Calculations on NbMoSe3S (P3m1) (-1.5% biaxial strain in the (0001) plane) with DFT-PBEsol (remark: doubtful: it includes the strain energy of another functional's geometry) yield an energy relative to the unstrained cell of 4.747 meV/atom.
With r²SCAN+D3(BJ), we obtain for hexagonal VNb4Se8 (P6_3/mmc) (P = 8 GPa) a calculated band gap of 0.00 eV.
With MACE-MPA-0 (machine-learned potential), we obtain for orthorhombic ordered Sn0.1Si0.4Ge0.5 (Imm2) (strained +1.5% in shear between [001] and [100]) an energy relative to the unstrained cell of 0.725 meV/atom and a shear stress of 0.676 GPa.
With DFT-PBEsol, we obtain for hexagonal ScN (scandium(III) nitride) (P6_3mc) (at the lattice parameters of InN) a mean distance to the nearest neighbour of 2.142 Å and a mean distance from the Sc site to its 4 nearest neighbours of 2.155 Å.
Calculations on tetragonal LuTaO4 (lutetium orthotantalate) (P-4m2) (P = 6 GPa) with PBE0@PBE yield a calculated band gap of 5.20 eV.
With DFT-PBE, we obtain for BaPbZr2O6 (Amm2) a mean electron mass of 0.67 m_e.
Calculations on cubic CoRu (Pm-3m) with DFT-PBEsol (remark: doubtful) yield a net moment of 0.84 μB/atom.
With rev-vdW-DF2, we obtain for tetragonal CuMgO2 (P4mm) (P = 8 GPa) (remark: doubtful) a density of states within about 0.4 eV of the Fermi level of 0.236 states/eV per atom.
With PBE+U, we obtain for orthorhombic AlPtGd (Pnma) a volume of 20.3 Å³/atom.
With rev-vdW-DF2, we obtain for rhombohedral Ti3Lu4O12 (R-3) a mean electron mass of 1.37 m_e.
Calculations on trigonal HfSiC2 (P3m1) (under biaxial strain of +1.5% in the (0001) plane) with DFT-PBE yield a volume of 13.5 Å³/atom.
With MACE-MPA-0 (machine-learned potential), we obtain for Ga6O (R-3m) a volume of 21.2 Å³/atom.
Calculations on monoclinic FeLi2Se3 (C2/m) with DFT-PBEsol yield an energy of formation of -0.68 eV/atom.
Calculations on cubic BiBaLiTeO6 (F-43m) with DFT (r2SCAN) yield a mean electron mass of 0.32 m_e.
Calculations on tetragonal AlB3N4 (P-4m2) (ε_biax = +3% in the (110) plane, all other strains zero) with DFT (LDA) yield a hole mass (harmonic mean over directions) of 0.777 m_e, an energy relative to the unstrained cell of 28.65 meV/atom and a mean in-plane stress, positive in tension of 21.70 GPa.
With RPBE, we obtain for tetragonal Y2SrSi2 (P4mm) (remark: doubtful: the gap is so narrow that the bands may be crossed or inverted) a calculated smallest direct gap of 0.566 eV.
With vdW-DF2, we obtain for orthorhombic Li3LaBa2O7 (Pmmm) (remark: doubtful) a density of states within about 0.4 eV of the Fermi level of 0.948 states/eV per atom.
With GLLB-SC, we obtain for MgHgZnS3 (P3m1) a mean electron mass of 0.19 m_e.
With DFT-PBE, we obtain for orthorhombic PtCeSi2 (Cmcm) (under biaxial strain of +1% in the (100) plane) a lattice constant a of 4.233 Å, a lattice constant b of 16.89 Å, a lattice constant c of 4.288 Å, a density of 8.476 g/cm³, a mean distance to the nearest neighbour of 2.613 Å and a shortest distance from Si to its first shell of neighbours of 2.432 Å. Measurements on PtCeSi2 (Cmcm) find a = 4.288, b = 16.718, c = 4.238 Å (diffraction, on the paper's own axes).
Calculations on SnGeSi4 (P3m1) with MACE-MPA-0 (machine-learned potential) yield a volume of 23.2 Å³/atom.
Calculations on tetragonal ZnNaP (P4/nmm) with PET-OMAD-S (machine-learned potential) yield a lowest optical phonon at the zone centre (negative if imaginary) of 113.1 cm⁻¹.
With DFT (r2SCAN), we obtain for tetragonal MoRe3O12 (P4/mmm) (at the lattice parameters of W3MoO12) a mean distance to the nearest neighbour of 1.891 Å and a mean distance from the Re site to its 6 nearest neighbours of 1.897 Å.
Calculations on monoclinic GeSiN2O (Cc) (under biaxial strain of -1.5% in the (001) plane) with DFT-PBE yield a longest distance from O to its first shell of neighbours of 1.773 Å and a strain normal to the (001) plane of 0.301 %.
With HSE06@PBE, we obtain for cristobalite-type germanium(IV) oxide (P4_12_12) (ε_biax = +2.4% in the (001) plane, all other strains zero) a calculated smallest direct gap of 5.272 eV. When unstrained GeO2 (rutile, P42/mnm) is measured, the band gap is 4.6 eV.
Calculations on MgFeTi2O6 (P1) with PBE+U yield an energy of formation of -3.06 eV/atom.
With DFT-PBEsol, we obtain for tetragonal PtNiPdFe (P4/mmm) (ε_biax = +2.4% in the (001) plane, all other strains zero) a density of states within about 0.2 eV of the Fermi level of 0.944 states/eV per atom, a spin polarisation near the Fermi level of -57.72 %, a largest spin moment on one atom of 3.145 μB and a mean in-plane stress, positive in tension of 10.51 GPa.
With DFT (r2SCAN), we obtain for a freestanding sheet of Mo4S3O5 (remark: doubtful) an ionization energy of 5.65 eV.
Calculations on cubic ordered Mg0.5Cd0.5 (Fd-3m) (at the lattice parameters of LiCd) with PET-OMat-S (machine-learned potential) (remark: without LO-TO splitting) yield a top optical phonon of 259 cm-1.
With DFT-PBE, we obtain for monoclinic Pb3SnCGe3 (Cm) (remark: doubtful) a density of states within about 0.2 eV of the Fermi level of 0.157 states/eV per atom.
With DFT-PBE, we obtain for monoclinic Co4B3 (C2/c) (remark: doubtful: it includes the strain energy of another functional's geometry) an energy of formation of -0.23 eV/atom.
Calculations on tetragonal Sc2ZnGeO6 (I4/m) with DFT-PBEsol yield a volume of 10.4 Å³/atom.
With r²SCAN+D3(BJ), we obtain for rutile titanium(IV) oxide (P4_2/mnm) (under biaxial strain of -0.5% in the (001) plane) a static permittivity of 261.2. Experiment gives unstrained TiO2 (rutile, P42/mnm) a static permittivity of 96 (293 K, at 3 GHz).